HSEsol gives YAG (YAG) an atomic volume of 10.6 Å³ per atom. When it is measured, the volume is 10.77 Å³/atom (293 K, diffraction).
rev-vdW-DF2 gives millerite (nickel(II) sulfide) [R3m] a formation enthalpy of -0.44 eV atom⁻¹. In the lab, it shows a formation enthalpy of -82 kJ/mol, or -0.425 eV/atom (millerite, 298.15 K).